Relaxed structures from a DFT study of interstitial C in YF3 (Pnma)

They can include metastable forms and reference structures, such as a clean host or a free molecule. Learned potentials proposed many of the starting structures, and made any amorphous part.

A periodic cell (CF72Y24, charge +2), relaxed in r2SCAN with forces of up to 0.25 eV/Å left:
97
Lattice="6.3732 -6.8609 4.3766 -6.3732 -6.8609 -4.3766 6.3732 0 -8.7532" pbc="T T T"
F 1.891 -6.458 -11.444
Y 2.331 -8.608 -10.655
F 1.065 -7.279 -9.183
Y 5.539 -8.57 -9.031
F 2.929 -5.146 -8.975
Y 5.54 -1.722 -9.031
F 3.333 -8.543 -8.351
Y 0.698 -5.145 -8.425
F 5.388 -6.395 -8.341
F 5.389 -3.895 -8.34
F 5.318 -10.72 -8.231
F -1.125 -6.453 -8.187
F 2.144 -10.725 -7.088
F 8.263 -10.694 -7.069
F 8.555 -6.43 -7.099
F 8.556 -3.863 -7.098
F 6.534 -8.544 -6.972
F 6.536 -1.751 -6.973
F 0.141 -8.569 -6.928
Y 4.181 -5.144 -6.943
Y 4.028 -12.009 -6.812
F 2.115 -6.346 -6.848
F 2.115 -3.945 -6.849
Y 2.364 -8.621 -6.295
Y 8.706 -8.545 -6.278
Y 2.364 -1.671 -6.294
F -0.217 -5.145 -6.206
F 6.325 -5.146 -6.246
F 6.158 -12.007 -6.085
F 4.298 -7.3 -6.111
F 4.297 -2.992 -6.11
F 4.259 -9.859 -6.044
F 4.26 -0.434 -6.045
F -2.154 -7.259 -5.942
F 1.065 -9.861 -4.886
F 0.945 -7.317 -4.88
F 7.454 -7.291 -4.913
F 0.946 -2.975 -4.879
F 7.454 -3.002 -4.912
F 7.437 -9.874 -4.808
Y 1.539 -5.145 -4.824
F 3.645 -5.146 -4.805
F 9.437 -5.145 -4.768
F 3.04 -12.007 -4.742
Y -0.858 -8.647 -4.678
Y 5.55 -8.568 -4.65
F -3.384 -5.144 -4.655
Y 5.548 -1.724 -4.652
Y 0.848 -12.009 -4.118
Y 7.244 -5.148 -4.099
F 3.322 -8.57 -4.042
F 9.706 -8.612 -3.973
F 3.322 -1.722 -4.041
F -1.06 -10.732 -3.858
F -3.023 -8.543 -3.933
F 11.691 -6.432 -3.855
F 5.249 -10.699 -3.81
F 5.425 -6.475 -3.776
F 5.425 -3.818 -3.777
F -1.167 -6.231 -3.648
F -1.168 -4.06 -3.649
C -0.277 -5.145 -3.337
F 2.259 -6.396 -2.927
F 2.261 -3.896 -2.928
F 2.113 -13.299 -2.7
F 2.112 -10.712 -2.702
F 8.517 -6.428 -2.712
F 6.514 -8.584 -2.551
F 0.067 -8.49 -2.587
F 0.067 -1.801 -2.586
Y 3.949 -12.007 -2.449
Y 4.11 -5.146 -2.424
Y -2.813 -5.145 -2.299
Y 2.327 -8.542 -1.992
Y 2.325 -1.749 -1.994
F -0.134 -12.006 -1.854
F -0.361 -5.144 -1.944
F 6.276 -5.145 -1.769
F 4.206 -7.309 -1.659
F 4.205 -2.983 -1.659
F 4.219 -9.894 -1.566
F -2.115 -9.836 -1.65
F -2.262 -7.212 -1.627
F -2.262 -3.08 -1.627
F 1.033 -9.814 -0.579
F 1.091 -7.205 -0.632
F 1.093 -3.086 -0.631
F 1.035 -0.477 -0.578
F 7.44 -7.291 -0.509
F 3.071 -5.145 -0.404
Y 5.517 -8.504 -0.301
Y 0.754 -12.008 0.168
Y 0.954 -5.145 0.325
F 3.35 -8.61 0.443
F 5.312 -6.42 0.518
Y 4.053 -5.148 1.944
F 4.258 -7.318 2.727

A periodic cell (CF72Y24, charge +4), relaxed in r2SCAN with forces of up to 0.28 eV/Å left:
97
Lattice="6.3732 -6.8609 4.3766 -6.3732 -6.8609 -4.3766 6.3732 0 -8.7532" pbc="T T T"
F 2.353 -6.357 -11.477
Y 2.281 -8.584 -10.703
C 4.581 -6.044 -9.63
F 3.464 -5.384 -9.504
F 1.099 -7.238 -9.294
Y 5.515 -1.802 -9.041
Y 5.639 -8.903 -8.921
F 3.389 -8.475 -8.465
F 4.984 -6.445 -8.399
Y 0.747 -5.121 -8.423
F 5.33 -10.888 -8.216
F -1.061 -6.438 -8.249
F 5.301 -4.002 -8.126
F 2.287 -6.335 -7.168
F 2.317 -3.911 -7.246
F 2.132 -10.689 -7.091
F 8.248 -10.681 -7.074
F 8.602 -6.473 -7.074
F 0.141 -8.552 -6.967
F 8.584 -3.863 -7.019
F 6.504 -8.524 -6.916
F 6.507 -1.763 -6.948
Y 3.974 -12.038 -6.803
Y 4.101 -5.043 -6.45
Y 2.352 -8.552 -6.355
Y 2.353 -1.668 -6.362
F -0.098 -5.147 -6.282
Y 8.7 -8.531 -6.153
F 6.332 -5.289 -6.24
F 6.189 -12.085 -6.139
F 4.254 -9.819 -6.111
F 4.301 -7.26 -6.092
F -2.162 -7.28 -6.015
F 4.233 -2.916 -6.02
F 4.207 -0.422 -6.005
F 1.174 -3.01 -5.05
F 1.052 -9.805 -4.918
F 1.024 -7.265 -4.938
F 7.414 -2.991 -4.901
F 3.037 -11.999 -4.77
F 7.384 -9.872 -4.838
F 7.4 -7.289 -4.83
Y -0.859 -8.585 -4.694
F 9.423 -5.15 -4.738
Y 5.5 -8.558 -4.634
F 3.075 -5.212 -4.601
Y 5.522 -1.699 -4.622
Y 0.911 -5.129 -4.27
Y 0.826 -11.965 -4.139
F 9.683 -8.572 -4.022
F 3.297 -8.511 -4.025
Y 7.208 -5.13 -4.043
F 3.349 -1.714 -3.953
F -2.975 -8.57 -3.895
F -1.142 -6.078 -3.879
F 5.265 -3.913 -3.94
F -1.029 -10.701 -3.796
F 5.229 -10.691 -3.828
F 11.608 -6.561 -3.819
F 5.272 -6.424 -3.825
Y -2.557 -4.318 -3.496
F -0.551 -3.634 -3.522
F 2.068 -13.323 -2.785
F 2.185 -10.653 -2.799
F 8.48 -6.403 -2.707
F 2.087 -3.883 -2.72
Y 3.939 -12.093 -2.617
F 0.049 -8.498 -2.566
F 1.956 -6.375 -2.63
F 6.428 -8.576 -2.538
F 0.158 -1.566 -2.537
Y 4.002 -5.154 -2.388
Y 2.231 -8.544 -2.057
Y 2.329 -1.73 -1.962
F 6.212 -5.117 -1.82
F -0.114 -12.039 -1.722
F 4.227 -3.014 -1.654
F -2.114 -9.797 -1.634
F 4.106 -7.419 -1.615
F -1.928 -7.146 -1.618
F -2.244 -3.112 -1.597
F -0.834 -5.306 -1.442
F 4.308 -10.24 -1.244
F 2.693 -12.124 -0.676
F 1.152 -9.885 -0.566
F 7.47 -7.253 -0.575
F 0.992 -3.139 -0.573
F 0.819 -7.22 -0.454
F 1.074 -0.594 -0.394
Y 5.655 -8.462 -0.301
F 3.071 -5.147 -0.336
Y 0.726 -12.263 0.391
Y 1.017 -5.108 0.447
F 5.321 -6.389 0.486
F 3.478 -8.867 0.581
Y 4.126 -5.169 2.014
F 4.282 -7.348 2.715

A periodic cell (CF72Y24), relaxed in r2SCAN with forces of up to 0.14 eV/Å left:
97
Lattice="6.3732 -6.8609 4.3766 -6.3732 -6.8609 -4.3766 6.3732 0 -8.7532" pbc="T T T"
F 2.176 -6.405 -11.454
Y 2.363 -8.568 -10.667
F 1.085 -7.284 -9.276
Y 5.55 -8.586 -9.008
F 3.054 -5.147 -9.044
Y 5.551 -1.707 -9.008
F 3.329 -8.582 -8.355
Y 0.873 -5.146 -8.449
F -1.022 -6.446 -8.27
F 5.237 -10.707 -8.182
F 5.339 -6.424 -8.225
F 5.34 -3.869 -8.225
F 8.55 -10.75 -7.078
F 2.095 -10.717 -7.105
F 2.165 -6.435 -7.073
F 8.528 -6.436 -7.078
F 2.165 -3.858 -7.073
F 8.528 -3.858 -7.077
F 0.136 -8.56 -6.961
F 6.512 -8.604 -6.931
F 6.512 -1.689 -6.93
Y 3.941 -12.008 -6.836
Y 4.049 -5.145 -6.813
Y 2.35 -8.577 -6.297
Y 8.737 -8.586 -6.289
F -0.037 -5.146 -6.266
Y 2.35 -1.717 -6.297
F 6.188 -12.007 -6.15
F 6.251 -5.147 -6.18
F 4.208 -9.868 -6.016
F -2.144 -7.274 -6.003
F 4.262 -7.3 -6.043
F 4.261 -2.993 -6.042
F 4.207 -0.425 -6.016
F 1.037 -9.863 -4.932
F 7.458 -9.87 -4.901
F -5.34 -7.269 -4.853
F 1.082 -7.307 -4.916
F 7.428 -7.295 -4.915
F 1.082 -2.986 -4.916
F 7.427 -2.998 -4.914
F 2.993 -12.006 -4.826
F 3.073 -5.146 -4.76
Y 5.548 -8.567 -4.656
F 9.402 -5.146 -4.749
Y 5.545 -1.726 -4.657
Y -0.821 -8.588 -4.635
C -2.516 -5.146 -4.639
Y 0.816 -12.009 -4.096
Y 0.878 -5.145 -4.137
Y 7.19 -5.147 -4.11
F -3.025 -8.556 -3.967
F 3.352 -8.565 -3.975
F 9.702 -8.571 -3.977
F 3.353 -1.729 -3.974
F 5.351 -10.708 -3.894
F -1.051 -10.726 -3.821
F 5.318 -6.43 -3.841
F 11.61 -6.446 -3.806
F 5.319 -3.864 -3.841
F -0.895 -6.511 -3.699
F -0.894 -3.782 -3.698
F 2.141 -13.333 -2.808
F 2.141 -10.681 -2.808
F 2.148 -6.436 -2.723
F 8.467 -6.436 -2.728
F 2.149 -3.857 -2.723
Y 4.075 -12.007 -2.617
F 6.51 -8.594 -2.585
F 0.16 -8.627 -2.548
F 0.16 -1.666 -2.547
Y 4.024 -5.146 -2.441
Y -2.219 -5.146 -2.254
Y 2.353 -8.587 -1.913
Y 2.351 -1.707 -1.914
F 6.218 -5.146 -1.788
F -0.177 -12.007 -1.713
F -0.026 -5.148 -1.733
F -2.128 -9.86 -1.641
F 4.231 -9.88 -1.627
F -2.119 -7.322 -1.611
F 4.241 -7.301 -1.639
F -2.119 -2.973 -1.609
F 4.241 -2.994 -1.639
F 2.52 -12.009 -0.764
F 7.411 -7.291 -0.556
F 1.032 -9.886 -0.478
F 1.078 -7.315 -0.504
F 1.078 -2.98 -0.504
F 3.06 -5.146 -0.376
Y 5.554 -8.566 -0.258
Y 0.879 -5.146 0.305
F 3.349 -8.599 0.409
Y 0.677 -12.008 0.462
F 5.322 -6.428 0.555
Y 4.04 -5.148 1.951
F 4.246 -7.296 2.736

A periodic cell (CF72Y24, charge -2), relaxed in r2SCAN with forces of up to 0.25 eV/Å left:
97
Lattice="6.3732 -6.8609 4.3766 -6.3732 -6.8609 -4.3766 6.3732 0 -8.7532" pbc="T T T"
F 2.078 -6.521 -11.461
Y 2.324 -8.581 -10.658
F 1.009 -7.279 -9.283
F 3.084 -5.214 -9.066
Y 5.438 -1.676 -9.086
Y 5.576 -8.616 -9.02
Y 0.835 -5.113 -8.536
F 3.241 -8.562 -8.381
F 5.076 -10.759 -8.217
F -1.054 -6.393 -8.207
F 5.294 -6.389 -8.208
F 5.259 -3.816 -8.234
F 8.401 -6.424 -7.168
F 2.074 -10.733 -7.116
F 2.052 -6.399 -7.095
F 2.099 -3.837 -7.125
F 8.474 -3.849 -7.1
F 0.138 -8.589 -6.974
Y 3.977 -5.136 -6.862
F 6.455 -1.71 -6.944
Y 3.928 -12.013 -6.811
F 8.481 -11.013 -6.774
F 6.17 -8.435 -6.77
Y 8.47 -8.689 -6.635
Y 2.322 -8.568 -6.307
Y 2.361 -1.708 -6.292
F 6.131 -11.991 -6.174
F -0.145 -5.129 -6.153
F 6.178 -5.102 -6.18
F -2.061 -7.355 -6.099
F 4.145 -9.875 -5.984
F 4.115 -7.232 -5.992
F 4.215 -3.01 -5.988
F 4.206 -0.409 -5.972
F 1.027 -9.873 -4.936
F 7.359 -9.821 -4.921
F 1.055 -7.294 -4.937
F 7.392 -7.287 -4.93
F 1.081 -2.994 -4.914
F 7.381 -2.998 -4.917
F 3.002 -12.021 -4.754
F 3.016 -5.084 -4.783
F 9.316 -5.148 -4.823
F -3.009 -5.55 -4.666
Y -0.83 -8.585 -4.642
Y 5.465 -8.55 -4.604
Y 5.514 -1.705 -4.639
Y 0.821 -11.983 -4.063
Y 7.176 -5.168 -4.14
Y 0.844 -5.124 -4.098
F -3.059 -8.566 -4.01
F 3.282 -8.567 -3.988
F 3.315 -1.711 -3.954
F -1.08 -10.727 -3.852
F 5.279 -6.397 -3.857
F -1.059 -3.857 -3.893
F 5.314 -10.732 -3.847
F 9.774 -8.572 -3.841
F -0.912 -6.49 -3.754
F 11.599 -6.42 -3.829
F 5.307 -3.852 -3.82
F 2.138 -10.708 -2.756
F 2.163 -6.391 -2.77
F 2.148 -13.263 -2.669
F 8.466 -6.435 -2.727
F 2.122 -3.829 -2.689
F 0.152 -8.626 -2.624
F 6.538 -8.53 -2.562
F 0.151 -1.716 -2.61
Y -2.339 -5.199 -2.475
Y 4.033 -11.988 -2.39
Y 4.011 -5.125 -2.436
Y 2.336 -1.673 -1.866
F -0.182 -11.965 -1.781
Y 2.29 -8.542 -1.804
F 6.214 -5.157 -1.78
F -0.177 -4.989 -1.816
F -2.168 -9.865 -1.687
F 4.331 -9.804 -1.738
F -2.136 -7.315 -1.669
F 4.267 -7.239 -1.68
F -2.233 -2.971 -1.711
F 4.227 -3.003 -1.64
F 0.938 -7.015 -0.727
F 0.966 -0.407 -0.557
F 7.466 -7.264 -0.506
F 1.02 -2.942 -0.511
F 2.377 -10.415 -0.375
F 3.039 -5.119 -0.373
Y 5.581 -8.552 -0.313
C 1.158 -9.598 0.018
Y 0.774 -5.068 0.263
Y 0.714 -11.906 0.358
F 3.525 -8.38 0.393
F 5.351 -6.411 0.546
Y 3.975 -5.175 1.908
F 4.144 -7.265 2.715

A periodic cell (CF72Y24, charge -4), relaxed in r2SCAN with forces of up to 0.24 eV/Å left:
97
Lattice="6.3732 -6.8609 4.3766 -6.3732 -6.8609 -4.3766 6.3732 0 -8.7532" pbc="T T T"
F 2.134 -6.51 -11.527
Y 2.362 -8.673 -10.699
F 1.014 -7.365 -9.332
F 2.904 -5.125 -9.2
Y 5.574 -1.831 -9.051
Y 5.543 -8.601 -8.806
Y 0.748 -5.178 -8.521
F 3.225 -8.606 -8.38
F 4.953 -6.325 -8.427
F -1.102 -6.495 -8.27
F 3.476 -1.849 -8.297
F 5.32 -3.904 -8.161
F 5.462 -10.758 -8.116
Y 7.068 -5.867 -7.826
F 2.003 -6.432 -7.164
F 8.508 -3.889 -7.195
F 8.533 -10.821 -7.146
F 2.045 -10.705 -7.063
F 1.992 -3.853 -7.136
F 0.103 -8.574 -7.018
C 6.583 -7.998 -6.922
Y 3.856 -5.092 -6.906
F 6.48 -1.788 -6.93
Y 4.091 -12.008 -6.787
Y 8.653 -8.589 -6.383
Y 2.284 -8.583 -6.3
F 6.268 -12.106 -6.181
F -0.207 -5.153 -6.228
F 4.168 -9.852 -6.112
F -2.175 -7.291 -6.068
F 3.983 -7.19 -5.991
F 5.88 -5.099 -6.005
F 4.072 -2.996 -6.014
F 4.188 -0.468 -6.043
F 8.222 -5.875 -5.88
F 7.424 -9.984 -4.965
F 0.974 -9.905 -4.986
F -5.317 -7.299 -4.974
F 0.972 -7.267 -4.988
Y 5.617 -8.498 -4.933
F -3.366 -5.191 -4.861
F 7.418 -3.094 -4.946
F 1.071 -3.021 -4.91
F 2.955 -5.11 -4.82
F 3.03 -12.004 -4.735
Y -0.876 -8.601 -4.691
Y 5.487 -1.785 -4.714
F 9.744 -5.007 -4.463
F 7.631 -7.616 -4.242
Y 0.788 -12.048 -4.125
F 3.165 -8.633 -4.074
Y 7.248 -5.207 -4.053
Y 0.785 -5.149 -4.091
F 5.263 -10.802 -3.983
F -3.048 -8.613 -4.032
F -1.124 -3.919 -3.985
F -1.128 -6.47 -3.92
F 3.359 -1.713 -3.944
F -1.026 -10.735 -3.807
F 5.351 -6.46 -3.848
F 11.783 -6.506 -3.783
F 5.33 -3.878 -3.821
F 2.092 -13.327 -2.766
F 2.061 -10.776 -2.767
F 0.224 -8.628 -2.801
F 2.159 -6.453 -2.821
F 2.148 -3.876 -2.76
F 0.139 -1.764 -2.665
Y 3.981 -12.025 -2.533
F 8.534 -6.284 -2.534
Y 3.993 -5.168 -2.478
F 6.355 -8.7 -2.447
Y -2.326 -5.211 -2.425
Y 8.579 -8.53 -2.117
Y 2.305 -8.611 -1.98
F -0.159 -5.139 -2.017
Y 2.325 -1.769 -1.941
F -0.171 -12.059 -1.808
F 4.189 -9.918 -1.815
F 6.183 -5.201 -1.782
F -2.16 -7.389 -1.743
F 4.177 -7.324 -1.659
F -2.052 -3.104 -1.687
F 4.273 -2.971 -1.731
F -2.169 -9.938 -1.643
F 0.864 -7.27 -0.838
F 1.023 -9.91 -0.639
F 7.415 -7.326 -0.566
F 1.06 -2.941 -0.586
F 3.318 -4.984 -0.475
Y 5.492 -8.644 -0.334
Y 0.86 -12.05 0.224
F 3.348 -8.906 0.255
F 5.352 -6.496 0.543
F 2.716 -6.756 0.946
Y 3.981 -5.192 1.908
F 4.263 -7.306 2.805

A periodic cell (CF72Y24, charge -3, atomic moments summing to 0.7 μB), relaxed in r2SCAN with forces of up to 0.12 eV/Å left:
97
Lattice="6.3732 -6.8609 4.3766 -6.3732 -6.8609 -4.3766 6.3732 0 -8.7532" pbc="T T T"
F 2.119 -6.487 -11.518
Y 2.328 -8.649 -10.715
F 1.013 -7.361 -9.328
F 2.945 -5.141 -9.189
Y 5.564 -1.822 -9.058
Y 5.515 -8.598 -8.971
Y 0.771 -5.186 -8.522
F 3.245 -8.615 -8.398
F 5.032 -6.38 -8.369
F -1.091 -6.49 -8.256
F 3.473 -1.847 -8.284
F 5.366 -3.94 -8.189
F 5.434 -10.732 -8.141
Y 7.139 -5.683 -7.997
F 2.034 -6.449 -7.155
F 8.48 -3.885 -7.211
F 8.493 -10.779 -7.132
F 2.043 -10.714 -7.067
F 2.013 -3.863 -7.137
F 0.117 -8.584 -7.005
C 6.51 -8.029 -6.944
Y 3.882 -5.117 -6.899
F 6.471 -1.781 -6.943
Y 4.077 -12.003 -6.801
Y 8.6 -8.507 -6.367
Y 2.312 -8.591 -6.31
F 6.252 -12.095 -6.18
F -0.192 -5.169 -6.212
F 4.163 -9.875 -6.064
F -2.173 -7.301 -6.06
F 5.921 -5.152 -6.058
F 4.066 -7.236 -6.012
F 8.214 -5.908 -5.958
F 4.106 -3.016 -6.019
F 4.196 -0.467 -6.033
F 7.409 -9.975 -4.972
F -5.322 -7.303 -4.962
F 0.998 -7.293 -4.963
F 7.415 -3.09 -4.963
F 1.006 -9.89 -4.947
F 1.061 -3.022 -4.916
Y 5.581 -8.563 -4.794
F -3.354 -5.181 -4.823
F 2.97 -5.138 -4.822
F 3.034 -12.011 -4.73
Y -0.865 -8.605 -4.685
Y 5.492 -1.788 -4.698
F 9.704 -5.007 -4.498
F 7.621 -7.608 -4.294
Y 0.796 -12.043 -4.123
Y 0.792 -5.163 -4.084
Y 7.266 -5.22 -4.099
F -3.051 -8.609 -4.029
F 3.249 -8.623 -4.04
F -1.103 -3.916 -3.956
F 3.337 -1.717 -3.967
F 5.281 -10.794 -3.949
F -1.112 -6.469 -3.903
F -1.05 -10.75 -3.831
F 5.357 -6.474 -3.842
F 11.764 -6.497 -3.795
F 5.341 -3.899 -3.84
F 2.093 -13.325 -2.751
F 2.165 -6.461 -2.819
F 2.144 -3.875 -2.778
F 2.072 -10.774 -2.742
F 0.163 -8.648 -2.724
F 0.123 -1.758 -2.643
Y 3.988 -12.036 -2.508
F 6.372 -8.693 -2.478
F 8.531 -6.306 -2.548
Y -2.354 -5.169 -2.459
Y 3.998 -5.166 -2.479
Y 8.612 -8.548 -2.07
Y 2.322 -8.613 -1.964
F -0.178 -5.143 -1.946
Y 2.324 -1.772 -1.937
F -0.183 -12.042 -1.803
F 4.21 -9.916 -1.797
F 6.183 -5.193 -1.779
F -2.188 -9.925 -1.67
F -2.179 -7.357 -1.736
F -2.116 -3.059 -1.684
F 4.274 -2.974 -1.738
F 4.185 -7.318 -1.644
F 0.895 -7.258 -0.837
F 1.023 -9.884 -0.609
F 7.402 -7.328 -0.558
F 1.051 -2.965 -0.584
F 3.187 -4.963 -0.499
Y 5.489 -8.638 -0.318
Y 0.841 -12.034 0.237
F 3.343 -8.913 0.268
F 5.34 -6.486 0.551
F 2.709 -6.759 0.896
Y 3.97 -5.202 1.917
F 4.225 -7.309 2.805

A periodic cell (CF72Y24, charge -1, atomic moments summing to 0.6 μB), relaxed in r2SCAN with forces of up to 0.30 eV/Å left:
97
Lattice="6.3732 -6.8609 4.3766 -6.3732 -6.8609 -4.3766 6.3732 0 -8.7532" pbc="T T T"
F 2.155 -6.523 -11.616
Y 2.365 -8.574 -10.668
F 2.367 -5.134 -9.662
F 1.035 -7.306 -9.23
Y 5.554 -8.576 -9.013
C 3.768 -5.176 -8.989
Y 5.555 -1.737 -9.012
F 3.342 -8.566 -8.364
Y 0.719 -5.155 -8.311
F 5.324 -10.733 -8.21
F -1.124 -6.455 -8.2
F 5.571 -6.533 -8.044
F 5.568 -3.779 -8.046
F 8.528 -10.646 -7.25
F 2.147 -10.726 -7.094
F 8.528 -6.447 -7.108
F 8.529 -3.866 -7.108
F 2.091 -6.433 -7.013
F 2.099 -3.88 -7.021
F 6.538 -8.659 -6.927
F 0.127 -8.567 -6.944
F 6.539 -1.653 -6.924
Y 4.037 -12.018 -6.826
Y 4.125 -5.156 -6.71
Y 2.347 -8.574 -6.3
Y 8.738 -8.6 -6.291
Y 2.349 -1.739 -6.299
F 6.182 -12.016 -6.116
F -0.208 -5.155 -6.145
F 6.333 -5.156 -6.093
F 4.235 -9.872 -6.033
F -2.161 -7.297 -6.028
F 4.239 -7.341 -6.018
F 4.24 -2.973 -6.017
F 4.236 -0.44 -6.033
F 1.041 -9.877 -4.938
F 7.403 -9.861 -4.854
F 1.063 -7.315 -4.882
F 7.449 -7.314 -4.897
F -3.424 -5.158 -4.887
F 1.065 -3 -4.885
F 7.45 -2.997 -4.895
F 3.026 -12.016 -4.777
F 9.429 -5.156 -4.756
Y -0.841 -8.586 -4.654
Y 5.548 -8.591 -4.655
F 3.037 -5.155 -4.688
Y 5.548 -1.72 -4.657
Y 0.818 -12.018 -4.124
Y 0.847 -5.155 -4.084
Y 7.235 -5.157 -4.088
F -3.036 -8.63 -4.007
F 3.329 -8.593 -3.993
F 9.715 -8.607 -3.986
F 3.33 -1.72 -3.992
F -1.055 -10.735 -3.851
F -1.035 -6.447 -3.888
F 5.331 -6.439 -3.861
F -1.033 -3.863 -3.883
F 5.333 -3.871 -3.859
F 5.249 -10.717 -3.823
F 11.697 -6.439 -3.835
F 2.108 -13.312 -2.765
F 2.108 -10.722 -2.765
F 2.162 -6.446 -2.713
F 8.521 -6.446 -2.717
F 2.161 -3.867 -2.712
F 0.167 -8.59 -2.619
F 6.501 -8.606 -2.567
F 0.164 -1.724 -2.616
Y 3.954 -12.017 -2.469
Y -2.315 -5.157 -2.502
Y 4.035 -5.156 -2.47
Y 2.358 -8.588 -1.933
F -0.028 -5.158 -1.878
Y 2.356 -1.724 -1.934
F -0.142 -12.018 -1.808
F 6.242 -5.156 -1.819
F 4.212 -9.878 -1.65
F -2.079 -7.394 -1.734
F 4.266 -7.306 -1.683
F 4.265 -3.008 -1.682
F -2.086 -2.93 -1.721
F -2.126 -9.899 -1.634
F 1.019 -9.872 -0.591
F 1.097 -7.326 -0.567
F 7.416 -7.297 -0.56
F 1.097 -2.987 -0.567
F 1.021 -0.439 -0.588
F 3.083 -5.156 -0.399
Y 5.535 -8.588 -0.277
Y 0.882 -5.155 0.232
Y 0.833 -12.017 0.272
F 3.34 -8.544 0.371
F 5.318 -6.438 0.525
Y 4.028 -5.158 1.926
F 4.247 -7.28 2.741

A periodic cell (CF72Y24, charge +1, atomic moments summing to 0.7 μB), relaxed in r2SCAN with forces of up to 0.26 eV/Å left:
97
Lattice="6.3732 -6.8609 4.3766 -6.3732 -6.8609 -4.3766 6.3732 0 -8.7532" pbc="T T T"
F 1.957 -6.503 -11.469
Y 2.321 -8.628 -10.646
F 1.05 -7.312 -9.238
F 2.984 -5.216 -9.115
Y 5.543 -8.588 -9.032
Y 5.529 -1.734 -9.027
Y 0.777 -5.161 -8.485
F 3.318 -8.569 -8.384
F 5.344 -6.421 -8.309
F 5.304 -10.732 -8.238
F -1.098 -6.438 -8.248
F 5.374 -3.864 -8.213
F 8.389 -10.765 -7.092
F 2.137 -10.75 -7.102
F 8.541 -6.449 -7.078
F 8.528 -3.882 -7.069
F 0.152 -8.56 -6.971
F 6.533 -8.58 -6.975
F 2.084 -6.397 -6.961
F 2.097 -3.938 -6.976
F 6.515 -1.756 -6.958
Y 4.072 -5.168 -6.934
Y 4.017 -12.031 -6.83
Y 2.348 -8.636 -6.323
Y 8.725 -8.606 -6.284
F -0.198 -5.17 -6.257
Y 2.354 -1.706 -6.295
F 6.19 -12.018 -6.163
F 6.271 -5.192 -6.215
F 4.265 -7.334 -6.117
F 4.26 -0.45 -6.073
F 4.241 -9.882 -6.047
F -2.163 -7.283 -6.03
F 4.234 -3.024 -6.047
F 1.039 -9.875 -4.909
F 7.431 -9.882 -4.866
F 1.074 -7.407 -4.889
F 7.445 -7.319 -4.917
F 0.957 -2.99 -4.931
F 7.428 -3.03 -4.907
F 3.039 -12.01 -4.756
F 3.376 -5.232 -4.827
F 9.426 -5.162 -4.768
Y 5.537 -8.579 -4.664
F -3.37 -5.174 -4.725
Y -0.869 -8.549 -4.605
Y 1.238 -5.233 -4.586
Y 5.526 -1.735 -4.648
Y 0.837 -11.988 -4.112
Y 7.223 -5.177 -4.105
F -3.071 -8.557 -3.958
F 3.343 -8.576 -3.991
F 9.701 -8.595 -3.964
F 3.317 -1.64 -4.043
F 11.675 -6.442 -3.873
F -1.059 -10.715 -3.826
F 5.282 -10.714 -3.844
F 5.37 -6.463 -3.823
F -1.043 -6.364 -3.848
F 5.369 -3.861 -3.819
F -1.168 -3.816 -3.568
F 2.463 -3.797 -2.96
F 2.149 -6.364 -2.795
C 0.06 -4.23 -2.809
F 2.105 -13.278 -2.706
F 2.13 -10.704 -2.711
F 8.512 -6.446 -2.722
F 6.499 -8.566 -2.571
F 0.113 -1.654 -2.608
Y 3.978 -12.018 -2.488
F 0.118 -8.559 -2.542
Y -2.622 -5.287 -2.513
Y 4.103 -5.135 -2.415
Y 2.359 -1.735 -1.967
Y 2.342 -8.557 -1.942
F -0.138 -12.016 -1.831
F 6.28 -5.163 -1.798
F -2.127 -9.866 -1.651
F -2.192 -7.307 -1.681
F 4.208 -7.299 -1.674
F -0.463 -4.994 -1.718
F 4.246 -9.906 -1.572
F -2.244 -3.08 -1.574
F 4.287 -2.966 -1.611
F 1.062 -7.23 -0.58
F 1.083 -3.081 -0.604
F 1.034 -0.474 -0.556
F 1.051 -9.846 -0.541
F 7.431 -7.277 -0.535
F 3.034 -5.137 -0.387
Y 5.529 -8.489 -0.314
Y 0.762 -12.024 0.215
F 3.331 -8.584 0.402
Y 0.895 -5.163 0.383
F 5.296 -6.394 0.486
Y 4.048 -5.16 1.939
F 4.253 -7.331 2.709
